{"formula": "lead titanium tungsten oxide (Pb₃Ti₂W₂O₁₃)", "sg": "Fmm2", "xc": "HSE06", "calculated band gap [eV]": 1.78}
{"formula": "yttrium nickel rhodium antimonide (Y₃Ni₂RhSb₃)", "sg": "P3m1", "xc": "r²SCAN", "bulk modulus [GPa]": 100}
{"formula": "Pd-Pt-Cd-Bi compound PdPtCdBi", "sg": "Cmcm", "case": "(151) facet", "xc": "r²SCAN", "surface energy [J/m2]": 0.83}
{"formula": "Zr-Co-Al compound Zr₂Co₃Al", "sg": "P6₃/mmc", "case": "(10-10) facet", "xc": "r²SCAN", "surface energy [J/m2]": 2.31}
{"formula": "MnCoSb2", "sg": "P-3m1", "case": "(10-10) surface", "xc": "r²SCAN", "surface energy [J/m2]": 1.00}
{"formula": "β-MoB2", "sg": "R-3m", "experiment": "MoB2 (P6/mmm): volume 8.14 Å³/atom (diffraction)", "xc": "r²SCAN", "mean atomic volume [Å^3/atom]": 9.1}
{"formula": "Ta2FeOsAl2", "sg": "P4/mmm", "case": "(103) surface", "xc": "r²SCAN", "vacuum work function [eV]": 4.53}
{"formula": "silver ruthenium oxide (Ag₈Ru₈O₂₇)", "sg": "P1", "xc": "r²SCAN", "bulk modulus [GPa]": 139}
{"formula": "Zr-In compound Zr₃In", "sg": "Pmma", "case": "(116) facet", "xc": "r²SCAN", "vacuum work function [eV]": 4.12}
{"formula": "Sn₂GeO₄", "sg": "P4₂/mbc", "xc": "r²SCAN", "bulk modulus [GPa]": 80}
{"formula": "gadolinium scandium oxide (Gd₅Sc₃O₁₂)", "sg": "R-3", "xc": "r²SCAN", "mean atomic volume [Å^3/atom]": 14.2}
{"formula": "Mn-Rh-Au-Sn compound Mn₅Rh₄Au₄Sn", "sg": "Pmmn", "xc": "r²SCAN", "remark": "the magnetic order is undecided", "maximum atomic magnetic moment μ_max [Bohr magnetons]": 4.10, "magnetisation μ0M [T]": 1.22, "magnitude of the spin polarisation of the Fermi-level density of states [%]": 2}
{"formula": "Ir-Zn compound IrZn₂", "sg": "I4/mmm", "xc": "r²SCAN", "D_calc [g cm⁻³]": 13.15, "energy above the convex hull of competing phases [meV per atom]": 68, "E_coh per atom [eV per atom]": 3.58, "N(EF) [per eV per atom]": 0.23}
{"formula": "Fe-Rh-Al compound Fe₃Rh₂Al", "sg": "Cmmm", "xc": "r²SCAN", "net magnetization [Bohr magnetons per atom]": 1.63}
{"formula": "ordered SnTe₀.₅Se₀.₅", "sg": "R3m", "xc": "r2SCAN+rVV10", "mean atomic volume [Å^3/atom]": 29.4}
{"formula": "Cs2Ba2Mn3TeO12", "sg": "P-3m1", "xc": "r2SCAN+U", "mean atomic volume [Å^3/atom]": 15.6}